Computed values

crystal & space group & case & theory & remark & result & observed \\
\hline
tetragonal BiInPd$_2$Au$_4$ & P4/mmm, tetragonal & - & PET-MAD-S 1.6 (machine-learned potential) & - & volume 18.5 Å³/atom & - \\
hcp Cu & P6$_3$/mmc, hexagonal & - & optB88-vdW & - & density of states within about 0.2 eV of the Fermi level 0.324 states/eV per atom; mean Fermi velocity 9.882 10⁵ m/s & - \\
simple cubic Bi & - & - & DFT (r2SCAN) & - & volume 34.4 Å³/atom & Bi (R-3m): volume = 35.39 Å³/atom (diffraction) \\
rhombohedral ordered AlAs$_{0.5}$Sb$_{0.5}$ & R3m, rhombohedral & P$_{\mathrm{Sb}}$, substituted fraction x = 1/7 & DFT (PBEsol) & - & lattice constant a 4.151 Å; lattice constant c 20.38 Å; mean distance from the doped site to its 4 nearest neighbours 2.388 Å; change in volume per atom -2.704 % & - \\
monoclinic CuNaO$_2$ & C2/m, monoclinic & F$_{\mathrm{O}}$, with 8.33% fluorine & DFT (PBE) & - & lattice constant a 6.605 Å; lattice constant b 2.795 Å; lattice constant c 6.155 Å; mean distance from the doped site to its 2 nearest neighbours 2.027 Å; change in volume per atom 0.859 % & - \\
rhombohedral NiO$_8$ICl & R3, rhombohedral & - & rVV10 & - & largest spin moment on one atom 1.524 μB & - \\
Au3AgIn & P3m1 & - & DFT (PBE) & - & lowest optical phonon at the zone centre (negative if imaginary) 41.18 cm⁻¹ & - \\
SrCaO2 & P-6m2 & (11-20) surface, 3.4 Å film & rigid-ion Morse (force field) & doubtful: the cell's symmetry or starting geometry may have kept it from a lower structure & surface energy 1.15 J/m2 & - \\